Computed values

Experimentally, GaAl2N3 (alloy, P63mc) has a band gap of 4.87 eV (film, optical transmittance and reflectance). According to DD-r²SCANH, GaAl2N3 (No. 164) has a calculated band gap of 4.88 eV.
At the PBEsol on HSE06 bands + spin-orbit coupling level, hafnium germanate (No. 65) shows an electron mobility at 300 K (mean over directions) of 207.9 cm²/(V s), an electron mobility at 300 K (in the strained plane, on average) of 172.9 cm²/(V s) and an electron mobility at 300 K (normal to the strained plane) of 278.1 cm²/(V s).
At the DFT-r2SCAN level, ZnInGaSe3Te (No. 1) shows a lowest optical phonon at the zone centre (negative if imaginary) of 64.53 cm⁻¹, a mean electronic relative permittivity of 7.164 and a long-wavelength refractive index (mean over directions) of 2.677.
According to DFT-HSE06, GaTeS (No. 63) (under 4.5 GPa) has a lowest optical phonon at the zone centre (negative if imaginary) of -167.4 cm⁻¹.
At the DFT-HSE06 level, CaZrN2 (No. 166) (under biaxial strain of +1% in the (0001) plane) shows a calculated band gap of 1.46 eV.
At the DFT-HSE06 level, Li4OBr2 (No. 139) (uniaxial strain ∥ [110]: +2.25%) shows a lattice constant a of 3.943 Å, a lattice constant c of 13.66 Å, a density of 3.185 g/cm³, a mean distance to the nearest neighbour of 2.154 Å, a shortest distance from Li to its first shell of neighbours of 1.868 Å and a longest distance from Li to its first shell of neighbours of 1.972 Å.
At the DFT-r2SCAN level, Hf4InSnN2 (No. 187) shows a lattice constant a of 3.240 Å, a lattice constant c of 14.66 Å, a density of 12.15 g/cm³ and a mean distance to the nearest neighbour of 2.449 Å.
At the N12 level, Cu2Te2S (No. 12) shows a volume of 22.0 Å³/atom.
At the WC level, Zr6PtAg (Pm-3) shows a density of states within about 0.2 eV of the Fermi level of 1.192 states/eV per atom.
According to DFT-PBEsol, IrAg3 (Cmmm) has a phonon-limited resistivity at 300 K of 14.5 μΩ cm.
According to DFT-HSE06, LuInSe2 (No. 38) has a calculated smallest direct gap of 0.271 eV.
According to MACE-MPA-0 (machine-learned potential), ordered Mg2In0.5Ga0.5AsN4 (No. 6) has a shear modulus (Hill average) of 62.85 GPa, a Young's modulus (Hill average) of 162.1 GPa, a Poisson's ratio (Hill average) of 0.290, a longitudinal speed of sound in a polycrystal of 6.918 km/s, a transverse speed of sound in a polycrystal of 3.764 km/s and an elastic Debye temperature of 535.5 K.
At the DFT-PBEsol level, Ca2Pd3Ag (No. 166) shows a lowest optical phonon at the zone centre (negative if imaginary) of 58.09 cm⁻¹, a resistivity from phonons at 300 K (in the basal plane) of 12.62 μΩ cm, a resistivity from phonons at 300 K (along c) of 9.543 μΩ cm, an electron-phonon coupling constant λ of 0.175 and an electrons' mean free path at 300 K of 14.71 nm.
At the MACE-MPA-0 (machine-learned potential) level, TiNbCN (Pmm2) shows a formation energy of -0.69 eV/atom.
At the DFT-PBEsol level, W2IrPt (No. 139) shows a longitudinal speed of sound in a polycrystal of 5.370 km/s, a transverse speed of sound in a polycrystal of 3.047 km/s and an elastic Debye temperature of 410.1 K.
According to DFT-PBEsol, InAu2Sb (No. 166) (uniaxial strain ∥ [1-100]: +2.4%) (remark: doubtful) has an energy relative to the unstrained cell of 0.019 meV/atom.
According to rMS-RPBEl, Pt2AgZn (Pmm2) has a volume of 15.2 Å³/atom.
At the PET-OMat-S+D3(BJ) (machine-learned potential) level, TeSe2 (C2) (-2% uniaxial strain along [010]) (remark: doubtful: it relaxed to a cell whose proportions differ from the given one's by over 8%) shows a lowest optical phonon at the zone centre (negative if imaginary) of 72.56 cm⁻¹.
Experiment gives TaO2F (perovskite-type with empty A site, Pm-3m) a band gap of 4.1 eV (powder, diffuse reflectance). At the vdW-DF-C09 level, tantalum dioxide fluoride (No. 74) shows a calculated band gap of 2.36 eV.
According to DFT-r2SCAN, ordered In0.2Ga0.8P0.4As0.6 (No. 160) (ε_biax = +2.4% in the (0001) plane, all other strains zero) has an energy relative to the unstrained cell of 14.16 meV/atom and a mean in-plane stress, positive in tension of 3.915 GPa.
In experiments on unstrained TeO2 (alpha-TeO2 (paratellurite), P41212), the smallest direct gap is 3.79 eV (powder, diffuse reflectance spectroscopy). At the DFT-HSE06 level, TeO2 (C2) (+3% biaxial strain in the (100) plane, other dimensions held) shows a calculated smallest direct gap of 4.410 eV.
Experiment gives CaWO4 (I41/a) a volume of 13.03 Å³/atom (diffraction). According to PET-OMAD-S (machine-learned potential), calcium tungsten oxide (No. 88) has a volume of 12.8 Å³/atom.
As measured, Ti0.75Mo0.25 (alloy, bcc (β), Im-3m) has a Debye temperature of 320 K (calorimetric, low-temperature specific heat). According to EAM (force field), Ti3Mo (No. 74) (remark: doubtful: it relaxed to a cell whose proportions differ from the given one's by over 8%) has a shear modulus (Hill average) of 52.30 GPa, a Young's modulus (Hill average) of 139.1 GPa, a Poisson's ratio (Hill average) of 0.330, a longitudinal speed of sound in a polycrystal of 5.947 km/s, a transverse speed of sound in a polycrystal of 2.997 km/s and an elastic Debye temperature of 388.5 K.
According to DFT (LDA), MgTiGa2 (P4/mmm) (+0.8% uniaxial strain along [001]) has a volume of 15.7 Å³/atom.
At the SevenNet-0 (machine-learned potential) level, La2InGe (No. 38) shows a bulk modulus of 55 GPa.
At the DFT-PBEsol level, Cd2Hg3ZnS6 (No. 8) shows a volume of 24.0 Å³/atom.
According to DFT-PBEsol, MnFeZnAl3 (No. 139) has a bulk modulus of 138 GPa.
According to DFT-r2SCAN, Ti4Zn (No. 139) (under biaxial strain of -1.2% in the (100) plane) has a density of states within about 0.2 eV of the Fermi level of 1.206 states/eV per atom, an energy relative to the unstrained cell of 3.309 meV/atom and a mean in-plane stress, positive in tension of -2.463 GPa.
At the DFT-HSE06 level, In2BiSe (R-3m) shows a formation energy of -0.18 eV/atom.
At the DFT-PBEsol level, Sc2ZnO4 (R3m) shows a calculated band gap of 2.75 eV.
Experiment gives unstrained CrPt3 (Pm-3m) an ordered moment of 2.22 μB (for Cr, 300 K, ordered alloy). According to r²SCAN+SOC, L12 CrPt3 (No. 221) (under biaxial strain of +1.5% in the (110) plane) has a density of states within about 0.2 eV of the Fermi level of 1.226 states/eV per atom, a largest spin moment on one atom of 3.263 μB and a largest orbital moment on one atom, in size of 0.151 μB.
At the DFT-PBEsol level, Ti2AgAl3 (No. 65) (under biaxial strain of -0.75% in the (010) plane) (remark: without LO-TO splitting) shows a highest zone-center phonon frequency of 349 cm-1.